Calculated properties

At the LDA level, beta-PbO2 [P42/mnm] (+1% biaxial strain in the (110) plane) shows a volume of 14 Å³/atom. As measured, unstrained PbO2 (P42/mnm) has a volume of 13.87 Å³/atom (diffraction). According to r2SCAN, AlZnV$_{4}$C$_{2}$ [P$\bar{6}$m2, No. 187] (+3% strain applied along the [1$\bar{1}$00] axis) has a volume of 12 Å³/atom. At the PET-MAD-S 1.6 (machine-learned potential) level, Ta$_{5}$ZrB$_{6}$ [C2/m, No. 12] (+1% equibiaxial strain in (001)) shows a volume of 13 Å³/atom. At the SevenNet-l3i5 (machine-learned potential) level, Fe6Co2Pt3Ni [Amm2] (+2.25% biaxial strain in the (100) plane) shows a volume of 13 Å³/atom.